Simulation summary

Calculations on TiCo2P2 (I4/mmm) with DFT (PBEsol) yield a volume per atom of 11.7 Å³ per atom. With DFT (PBEsol), we obtain for WPtCu (I4mm) a volume per atom of 14.0 Å³ per atom. With DFT (r2SCAN), we obtain for K$_{4}$InBrCl$_{4}$ (Cm) (biaxial ε$_{∥}$ = +2.4%, (001) plane) a volume per atom of 33.3 Å³ per atom. With EAM (force field), we obtain for Ni$_{3}$Ag$_{2}$PtCu$_{9}$ (Cm) a volume per atom of 12.7 Å³ per atom. With DFT (r2SCAN), we obtain for HgZn$_{4}$Se$_{2}$Te$_{3}$ (R3m) a volume per atom of 27.4 Å³ per atom. Calculations on SrCd$_{2}$Br$_{6}$ (C2/m) with DFT (r2SCAN) yield a volume per atom of 34.1 Å³ per atom. With r²SCAN+D3(BJ), we obtain for BiAt$_{3}$ (R$\bar{3}$) a volume per atom of 46.0 Å³ per atom. With DFT (PBEsol), we obtain for CoPd (Pm$\bar{3}$m) a volume per atom of 12.9 Å³ per atom. With DFT (r2SCAN), we obtain for PtAlIn (P4/nmm) (+1.5% uniaxial strain along [100]) a volume per atom of 19.5 Å³ per atom. With DFT (r2SCAN), we obtain for InB$_{5}$AsSb$_{5}$ (P3m1) a volume per atom of 19.7 Å³ per atom. With DFT (r2SCAN), we obtain for CoNi$_{7}$Si$_{2}$ (I4/mmm) (remark: not the ground state) a volume per atom of 11.5 Å³ per atom. With DFT (PBEsol), we obtain for Pb$_{3}$F$_{4}$Br$_{2}$ (P$\bar{3}$m1) a volume per atom of 23.0 Å³ per atom. Calculations on Mo$_{3}$Co$_{2}$NiSi$_{3}$ (P3m1) (under uniaxial strain of -1% in the [1$\bar{1}$00] direction) with r²SCAN+rVV10 yield a volume per atom of 14.0 Å³ per atom. With BEEF-vdW, we obtain for TaMoN (P4/nmm) (pressurized to 6 GPa) a volume per atom of 12.3 Å³ per atom. In experiments on TaMoN (P4/nmm) at ambient pressure, the volume is 12.34 Å³/atom (diffraction). With DFT (r2SCAN), we obtain for Pb$_{4}$CdS$_{2}$Te$_{3}$ (Cm) (pressurized to 1 GPa) a volume per atom of 30.0 Å³ per atom. Calculations on double perovskite strontium iron molybdate (I4/mmm) with MACE-MPA-0 (machine-learned potential) yield a volume per atom of 12.9 Å³ per atom. In experiments on Sr2FeMoO6 (I4/mmm), the volume is 12.28 Å³/atom (diffraction). Calculations on C$_{4}$Br$_{2}$F$_{6}$Te (C2/c) with PET-MAD-S 1.6+D3(BJ) (machine-learned potential) yield a volume per atom of 18.4 Å³ per atom. Calculations on Sn$_{7}$Te (Fm$\bar{3}$m) with DFT (r2SCAN) yield a volume per atom of 27.9 Å³ per atom. Calculations on rock salt indium(II) telluride (under uniaxial strain of +1.2% in the [111] direction) with DFT (PBEsol) yield a volume per atom of 29.0 Å³ per atom. When unstrained InTe (Fm-3m) is measured, the volume is 29.22 Å³/atom (diffraction). With rev-vdW-DF2, we obtain for HfZr$_{2}$STe$_{5}$ (Cm) (biaxial ε$_{∥}$ = +0.5%, (001) plane) a volume per atom of 29.3 Å³ per atom. With PET-MAD-S 1.6 (machine-learned potential), we obtain for BaTi$_{2}$O$_{5}$ (BT2) (Pnma) (under uniaxial strain of -0.8% in the [010] direction) a volume per atom of 13.8 Å³ per atom. Experimentally, unstrained BaTi2O5 (C2) has a volume of 12.70 Å³/atom (293 K, diffraction). Calculations on BaNi$_{4}$O$_{7}$ (P6$_{3}$/m) with DFT (PBEsol) yield a volume per atom of 11.8 Å³ per atom. With GAM, we obtain for Ru$_{8}$Co (I4/mmm) a volume per atom of 14.1 Å³ per atom. With r²SCAN+SOC, we obtain for BaAgZn$_{2}$ (R$\bar{3}$m) a volume per atom of 25.6 Å³ per atom. Calculations on Ta$_{3}$MoN$_{2}$ (P3m1) with PET-MAD-S 1.6 (machine-learned potential) yield a volume per atom of 13.1 Å³ per atom. Calculations on MoRu (Pm-3m) with SCAN yield a volume per atom of 14.7 Å³ per atom. Calculations on Cu$_{3}$PSSe$_{3}$ (Cm) with MN15 yield a volume per atom of 19.9 Å³ per atom. Calculations on InAl$_{4}$AsSb$_{4}$ (Imm2) with DFT (r2SCAN) yield a volume per atom of 29.2 Å³ per atom. With PET-OMat-S (machine-learned potential), we obtain for FeTa$_{2}$Ga$_{2}$ (P4/mbm) a volume per atom of 15.4 Å³ per atom. With PET-OMAD-S+D3(BJ) (machine-learned potential), we obtain for WMo$_{2}$Se$_{6}$ (P$\bar{6}$m2) (biaxial ε$_{∥}$ = -1.5%, (0001) plane) a volume per atom of 18.9 Å³ per atom. Calculations on Sr$_{4}$SnS$_{5}$ (I4/m) with PET-MAD-S 1.6 (machine-learned potential) yield a volume per atom of 27.0 Å³ per atom. With DFT (PBEsol), we obtain for Cr2Ir (Fd-3m) (+1% biaxial strain in the (001) plane) a volume per atom of 12.1 Å³ per atom.